barium zinc fluoride (BaZnF4) in #36
functional: DFT-PBE
calculated minimum vertical gap between the valence and conduction bands: 4.70 eV

paraelectric SbSI in Pnma
functional: r2SCAN+rVV10
calculated minimum vertical gap between the valence and conduction bands: 1.96 eV
measured: smallest direct gap 1.88 eV (paraelectric, along c, 298 K, E parallel to c, absorption edge)

CdZn2BeTe4 in I-42m
functional: r2SCANh
calculated minimum vertical gap between the valence and conduction bands: 2.59 eV
calculated density: 5.59 g/cm^3

ZnSi4C3N2 in #36
functional: DFT-r2SCAN
calculated minimum vertical gap between the valence and conduction bands: 3.72 eV

Lu3AgSiS7 in #173
functional: r2SCANh
calculated minimum vertical gap between the valence and conduction bands: 3.16 eV
calculated density: 6.18 g/cm^3
signed distance to the hull of all other phases (positive above): 71 meV per atom

barium bromoiodide (BaIBr) in #62
functional: DFT-HSE06
calculated minimum vertical gap between the valence and conduction bands: 4.50 eV
calculated density: 5.02 g/cm^3
measured: optical gap 5.3 eV (78 K); BaIBr (Pnma): density 5.2 g/cm³ (single crystal, Eu-doped)

ZnAl3TiN5 in P63mc
functional: DFT-HSE06
calculated minimum vertical gap between the valence and conduction bands: 2.58 eV

barium tungstate (BaWO4) in #125
functional: DFT-HSE06
calculated minimum vertical gap between the valence and conduction bands: 5.65 eV
calculated density: 6.28 g/cm^3
measured: BaWO4 (tetragonal, I41/a): density 6.4 g/cm³